DFT results

r2SCAN gives akimotoite (MgSiO3) [R-3] a volume per atom of 8.7 Å³/atom. Measurements on MgSiO3 (R-3) find a volume of 8.75 Å³/atom (diffraction). r2SCAN+rVV10 gives BaPt2 [Fd-3m] a volume per atom of 20.9 Å³/atom.